Computed values

TiAu2 in I4/mmm by GGA-PBEsol → unscreened plasma frequency along c 1.787 eV, orientationally averaged ρλ figure of merit 24.56 10⁻¹⁶ Ω m², in-plane ρλ product 21.82 10⁻¹⁶ Ω m², c-axis resistivity–mean free path product 32.78 10⁻¹⁶ Ω m²
PbZnSiSe₄ in I4̄, tetragonal by HSE06@PBE → calculated direct gap Eg,dir 2.061 eV
KLaTi2O6 in I-42m, on the lattice of KLaZr2O6 by HSE06 → calculated direct gap Eg,dir 2.974 eV
ordered PbSe₀.₅Te₀.₅ in R3̄m, rhombohedral, -1% (0001) biaxial strain by LDA → softest optical mode frequency at q = 0 (negative if unstable) 29.75 cm-1
BaZrO₂ (barium zirconium oxide) in R3m, rhombohedral, -3% [0001] uniaxial strain by GGA-PBEsol (remark: doubtful) → density of electronic states g(E) within roughly 0.2 eV on either side of the Fermi level 0.340 states/eV per atom
nickel monoxide in Fm3̄m, cubic, -1.2% (001) biaxial strain by MACE-MPA-0 (machine-learned potential) (remark: not the ground state) → mean atomic volume 9 A^3/atom [expt.: unstrained NiO (Fm-3m): volume = 9.11 Å³/atom (diffraction)]
ordered Ga₀.₇₅Al₀.₂₅N in Pm, monoclinic, -1% (001) biaxial strain by GFN1-xTB (tight binding) → elastic strain energy 1.608 meV/atom, mean biaxial stress (tension positive) -2.045 GPa
iron monosilicide in P6₃/mmc, hexagonal, initial structure: wurtzite by GGA-PBE (remark: doubtful) → ΔHf 0.3 eV per atom [expt.: FeSi (P213): formation enthalpy = -78.5 kJ/mol (298 K)]
CuAlCl4 in P-42c by PBEsol0 → calculated bandgap 5.2 eV [expt.: optical gap = 4.39 eV (powder, diffuse reflectance)]
MgMnOS in Cm, monoclinic, +1.2% [100] uniaxial strain by CHGNet 0.3.0 (machine-learned potential) → mean atomic volume 14 A^3/atom
AlNbTe₂ (aluminum niobium telluride) in P3̄m1, trigonal by MACE-MPA-0 (machine-learned potential) → bulk modulus B0 31 GPa
Ca₂ScVO₆ (calcium scandium vanadium oxide) in I4/m, tetragonal, (001)-plane biaxial strain: +2%, cell clamped out of plane by SevenNet-0 (machine-learned potential) → elastic strain energy 8.855 meV/atom, mean biaxial stress (tension positive) 5.741 GPa
lithium bismuthate in R3̄c, rhombohedral, pressure: 4 GPa by GGA-PBEsol → volumetric change -3.174 %
ordered W₀.₂₅Mo₀.₇₅Te₂ in Pmm2, orthorhombic by rev-vdW-DF2 (remark: doubtful) → CBM effective mass 0.49 mₑ
SnGeSi in Imma, orthorhombic by GGA-PBEsol (remark: doubtful) → density of electronic states g(E) within roughly 0.2 eV on either side of the Fermi level 0.073 states/eV per atom
ordered Ga₀.₅Al₀.₅As₀.₅Sb₀.₅ in R3m, rhombohedral, -1% (101̄0) biaxial strain by PET-MAD-S 1.6 (machine-learned potential) → softest optical mode frequency at q = 0 (negative if unstable) 57.57 cm-1
CrNbVN₃ (chromium niobium vanadium nitride) in P6̄2c, hexagonal by LAK (remark: doubtful) → net magnetization 0.2 μB per atom
intermetallic BaAu₂ in P6/mmm, hexagonal by GGA-PBE → ΔHf -0.8 eV per atom
NaCl-type rubidium bromide, (001)-plane biaxial strain: +2%, cell clamped out of plane by PBE+D3(BJ) → directionally averaged hole effective mass (harmonic mean) 1.486 mₑ, elastic strain energy 3.811 meV/atom, mean biaxial stress (tension positive) 0.695 GPa
intermetallic MnPdCo₂ in P4mm, tetragonal by PET-OMat-S (machine-learned potential) → softest optical mode frequency at q = 0 (negative if unstable) 77.71 cm-1
Zn2SSe in Pmn21 by HSE06 → calculated bandgap 2.8 eV
intermetallic Au₇Cu₃ in C2, monoclinic, +3% (100) biaxial strain by GGA-PBE (remark: doubtful: the k-mesh, or the interpolation on it, may be too coarse) → density of electronic states g(E) within roughly 0.2 eV on either side of the Fermi level 0.348 states/eV per atom
intermetallic Lu₃NiGa₅ in P6̄2m, hexagonal, -1% [0001] uniaxial strain by MACE-MPA-0 (machine-learned potential) → mean atomic volume 18 A^3/atom
ordered Ga₀.₂Al₀.₈P in R3m, rhombohedral by PET-OMat-S+D3(BJ) (machine-learned potential) → bulk modulus B0 87 GPa